Calculated properties

Within AM05, Cu<sub>4</sub>Zn in I4/m is found to have a near-Fermi-level density of states (DOS, window half-width ≈ 0.4 eV) of 0.299 states/eV per atom.
The N<sub>C</sub> defect (next to 2 Ta and 4 Zr) in ZrTa<sub>2</sub>C<sub>3</sub> in Pmmn (16.7% N) was studied in r2SCAN, where its near-Fermi-level density of states (DOS, window half-width ≈ 0.4 eV) equals 0.279 states/eV per atom.
Within r2SCAN, NbMnP in Pnma is found to have a near-Fermi-level density of states (DOS, window half-width ≈ 0.4 eV) of 0.669 states/eV per atom, an electron spin polarization in an energy window around E<sub>F</sub> of -19.08 % and a largest single-site spin moment (m<sub>max</sub>) of 1.858 Bohr magnetons. Measurements on it find an ordered moment of 1.2 μB (for Mn).
Within PBE, the V<sub>Cu</sub><sup>0</sup> defect in L12 AuCu<sub>3</sub> (32-atom cell) is found to have a near-Fermi-level density of states (DOS, window half-width ≈ 0.4 eV) of 0.301 states/eV per atom.
In<sub>4</sub>Ga<sub>2</sub>As<sub>3</sub>Sb<sub>3</sub> in Cm was studied in PBE, where its near-Fermi-level density of states (DOS, window half-width ≈ 0.4 eV) equals 0.076 states/eV per atom.
The Sc<sub>Ta</sub> defect in 1T-tantalum disulphide (11.1% Sc) was studied in vdW-DF2, where its near-Fermi-level density of states (DOS, window half-width ≈ 0.4 eV) equals 0.514 states/eV per atom.
Within LDA, a neutral Si-on-Ge antisite (site 2 of 2) in GeSi2C2Sn in P3m1 (36-atom cell) is found to have a near-Fermi-level density of states (DOS, window half-width ≈ 0.4 eV) of 0.106 states/eV per atom.
Within r2SCAN, the V<sub>N</sub><sup>0</sup> defect in HfNbCN in P-6m2 (32-atom cell) is found to have a near-Fermi-level density of states (DOS, window half-width ≈ 0.4 eV) of 0.241 states/eV per atom.
Within r2SCAN, MoSi<sub>7</sub>C<sub>8</sub> in R3m is found to have a near-Fermi-level density of states (DOS, window half-width ≈ 0.4 eV) of 0.128 states/eV per atom.
Within LDA, Pt<sub>6</sub>Ge<sub>2</sub>Si in P31m is found to have a near-Fermi-level density of states (DOS, window half-width ≈ 0.4 eV) of 0.217 states/eV per atom.
Cd substituting for Mg in MgIn in Cmmm (under -2% of biaxial strain in the (110) plane ({100} on the underlying cubic axes), 1 in 16) was studied in PBE, where its near-Fermi-level density of states (DOS, window half-width ≈ 0.4 eV) equals 0.410 states/eV per atom.
WMoTe<sub>4</sub> in Pmn2<sub>1</sub> was studied in r2SCAN+rVV10, where its near-Fermi-level density of states (DOS, window half-width ≈ 0.4 eV) equals 0.255 states/eV per atom.
Within optB86b-vdW, C15 NbCo<sub>2</sub> is found to have a near-Fermi-level density of states (DOS, window half-width ≈ 0.4 eV) of 1.600 states/eV per atom, an electron spin polarization in an energy window around E<sub>F</sub> of -0.45 % and a largest single-site spin moment (m<sub>max</sub>) of 0.021 Bohr magnetons.
V substituting for Ti in TiNiSi2 in P4/mmm (1 in 8) was studied in PBEsol, where its near-Fermi-level density of states (DOS, window half-width ≈ 0.4 eV) equals 0.532 states/eV per atom.
HfNbAlC in P-6m2 was studied in AM05, where its near-Fermi-level density of states (DOS, window half-width ≈ 0.4 eV) equals 0.319 states/eV per atom.
Within PBE, Mn substituting for Ti in TiHfCN in P4/mmm (1 in 8) (remark: doubtful) is found to have a near-Fermi-level density of states (DOS, window half-width ≈ 0.4 eV) of 0.343 states/eV per atom.
Within PBEsol, Zn<sub>4</sub>S<sub>3</sub>O in Pm-3m (remark: doubtful) is found to have a near-Fermi-level density of states (DOS, window half-width ≈ 0.4 eV) of 0.096 states/eV per atom.
Within PBE, Ge substituting for Sb in GaAlPSb in R3m (14.3% Ge) is found to have a near-Fermi-level density of states (DOS, window half-width ≈ 0.4 eV) of 0.121 states/eV per atom.
Within PBEsol, a neutral Co-on-Ni antisite (site 1 of 2) in CoNi3 in I4/mmm (32-atom cell) is found to have a near-Fermi-level density of states (DOS, window half-width ≈ 0.4 eV) of 1.298 states/eV per atom, an electron spin polarization in an energy window around E<sub>F</sub> of -66.64 %, a total magnetic moment per cell of 29.47 Bohr magnetons and a largest single-site spin moment (m<sub>max</sub>) of 1.707 Bohr magnetons.
Within r2SCAN+rVV10, TiNb<sub>2</sub>MnP<sub>2</sub> in Pmn2<sub>1</sub> is found to have a near-Fermi-level density of states (DOS, window half-width ≈ 0.4 eV) of 0.446 states/eV per atom, an electron spin polarization in an energy window around E<sub>F</sub> of 3.44 % and a largest single-site spin moment (m<sub>max</sub>) of 2.587 Bohr magnetons.
Within GFN1-xTB (tight binding), Si<sub>4</sub>GeC in Pm is found to have a near-Fermi-level density of states (DOS, window half-width ≈ 0.4 eV) of 0.335 states/eV per atom.
The Ir<sub>i</sub><sup>0</sup> defect in IrNi<sub>3</sub>Si<sub>4</sub> in Pm (32-atom cell) was studied in PBE, where its near-Fermi-level density of states (DOS, window half-width ≈ 0.4 eV) equals 0.292 states/eV per atom.
Within r2SCAN, Ta<sub>3</sub>Si<sub>5</sub>Ge in C2 is found to have a near-Fermi-level density of states (DOS, window half-width ≈ 0.4 eV) of 0.282 states/eV per atom.
As substituting for Se (site 3 of 3) in TiMo3Se3Te5 in P3m1 (1 in 9) was studied in rev-vdW-DF2, where its near-Fermi-level density of states (DOS, window half-width ≈ 0.4 eV) equals 0.379 states/eV per atom.
Within PBE, the Hg<sub>i</sub><sup>0</sup> defect in Ba<sub>2</sub>Pd<sub>7</sub>Hg<sub>3</sub>O<sub>14</sub> in C2/m (26-atom cell) is found to have a near-Fermi-level density of states (DOS, window half-width ≈ 0.4 eV) of 0.303 states/eV per atom.
Within PBE, a neutral Hf-on-Nb antisite in Hf2TaNbC4 in P2/m (32-atom cell) is found to have a near-Fermi-level density of states (DOS, window half-width ≈ 0.4 eV) of 0.272 states/eV per atom.
Al substituting for Sn in Sn3SiGe4 in P-43m (1 in 12) was studied in PBE (remark: doubtful), where its near-Fermi-level density of states (DOS, window half-width ≈ 0.4 eV) equals 0.134 states/eV per atom.
Within PBEsol, Si<sub>6</sub>C<sub>5</sub>Ge in Cm is found to have a near-Fermi-level density of states (DOS, window half-width ≈ 0.4 eV) of 0.104 states/eV per atom.
The P<sub>Si</sub> defect (next to 1 C) in Si<sub>4</sub>CGe<sub>3</sub> in R3m (1 in 16) was studied in r2SCAN, where its near-Fermi-level density of states (DOS, window half-width ≈ 0.4 eV) equals 0.110 states/eV per atom.
Within PBEsol, Sn4SiGe3 in Pm is found to have a near-Fermi-level density of states (DOS, window half-width ≈ 0.4 eV) of 0.054 states/eV per atom.
Au2PbP2 in Cmcm was studied in LAK, where its near-Fermi-level density of states (DOS, window half-width ≈ 0.4 eV) equals 0.296 states/eV per atom.
Ge substituting for Sb (next to 1 Al and 3 Ga) in Ga2AlPSb2 in P3m1 (1 in 8) was studied in LDA, where its near-Fermi-level density of states (DOS, window half-width ≈ 0.4 eV) equals 0.157 states/eV per atom.